Calculated properties

We ran GGA-PBE on Fe3Co2Pt (No. 10) (+1.5% isotropic strain within the (001) plane) and found that its atomic volume is 12.6 Å³ per atom.

We ran r²SCAN+rVV10 on MoVTe4 (P-6m2) and found that its maximum atom-resolved spin moment is 1.203 μ_B.

When Hf2TiWN4 (No. 10) is calculated with SCAN, the electronic density of states near the Fermi level (within about 0.2 eV) is 0.316 states/eV per atom.

When GaBP2 (No. 160) (-1.5% isotropic strain within the (0001) plane) is calculated with LAK, the strain-induced change in total energy is 6.263 meV/atom and the mean in-plane stress σ_∥ (positive = tensile) is -3.994 GPa.

We ran RPBE on ZrTi3Si4 (Cmc21) (remark: doubtful: it includes the strain energy of another functional's geometry) and found that its formation energy from the elements is -0.75 eV/atom.

When MnCoB2 (No. 119) is calculated with GGA-PBE (remark: doubtful: it includes the strain energy of another functional's geometry), the formation energy from the elements is -0.42 eV/atom.

We ran r2SCAN meta-GGA on Zr7NiSi8 (No. 6) (with the lattice vectors of Ti7NiSi8) and found that its electronic density of states near the Fermi level (within about 0.4 eV) is 0.418 states/eV per atom.

We ran PET-OMat-S (machine-learned potential) on AgTlSe2 (No. 141) and found that its formation energy from the elements is -0.12 eV/atom.

When CsAgFCl (No. 123) is calculated with PET-MAD-S 1.6 (machine-learned potential), the shear modulus (VRH average) is 8.24 GPa, the Hill-averaged Young's modulus is 21.92 GPa, the elastic stiffness constant C11 is 19.23 GPa, the elastic stiffness constant C12 is 16.94 GPa, the elastic stiffness constant C13 is 10.46 GPa and the elastic stiffness constant C33 is 115.0 GPa.

When L12 PdNi3 (No. 221) is calculated with MACE-MPA-0 (machine-learned potential), the B_0 is 193 GPa.

We ran GGA-PBEsol on SrAl2TiO6 (R32) and found that its average electron effective mass is 1.27 m_0.

We ran DFT-LDA on P3Sb (Pm) and found that its electronic density of states near the Fermi level (within about 0.2 eV) is 0.213 states/eV per atom.

When zinc-blende GaAs (F-43m) (+2% uniaxial strain along [111]) is calculated with GW (G0W0@PBE), the calculated E_g is 0.80 eV. When unstrained GaAs (zincblende, F-43m) is measured, the band gap is 1.43 eV.

When W3MoSe7Te (No. 8) is calculated with rVV10 (remark: doubtful: the k-points may have missed a band edge, or a crossing of bands), the calculated E_g is 0.84 eV.

When WSSe (No. 164) is calculated with optB88-vdW, the calculated E_g is 0.73 eV. When WSSe (P3m1) is measured, the optical gap is 1.84 eV (film, 1 layer, photoluminescence band centre).

We ran PET-OMat-S (machine-learned potential) on CuInSn (No. 38) and found that its atomic volume is 21.6 Å³ per atom.

When SbO2 (I41/amd) is calculated with GGA-PBEsol (remark: doubtful), the formation energy from the elements is -1.17 eV/atom. Experiment gives Sb2O4 (phase not stated) a formation enthalpy of -907.5 kJ/mol (298 K).

We ran GGA-PBE on WSiAs (No. 129) (with the lattice vectors of TaSiAs) (remark: without LO-TO splitting) and found that its maximum zone-center phonon frequency (no LO-TO splitting) is 423 cm^-1.

We ran GFN1-xTB (tight binding) on WMoS2Se2 (No. 156) (-1% isotropic strain within the (0001) plane) and found that its atomic volume is 17.9 Å³ per atom.

When Ca2HfMnBi4 (P-4m2) (+1.5% biaxial strain in the (001) plane, other dimensions held) is calculated with SevenNet-0 (machine-learned potential), the strain-induced change in total energy is 4.165 meV/atom and the mean in-plane stress σ_∥ (positive = tensile) is 1.493 GPa.

We ran PBE+D3(BJ) on Bi3SbS6 (R3m) and found that its hole effective mass m_h* harmonically averaged over directions is 0.344 m_0.

We ran r2SCAN meta-GGA on Sn5Ge3 (No. 8) and found that its electronic density of states near the Fermi level (within about 0.2 eV) is 0.048 states/eV per atom.

When indium antimonide-I is calculated with optB88-vdW, the atomic volume is 36.8 Å³ per atom. In the lab, it shows a volume of 33.85 Å³/atom (diffraction).

When Cd4Se3Te (No. 156) (under uniaxial strain of +3% in the [0001] direction, other dimensions fixed) is calculated with bond-order (force field), the strain-induced change in total energy is 6.336 meV/atom and the uniaxial stress σ (positive in tension) is 2.301 GPa.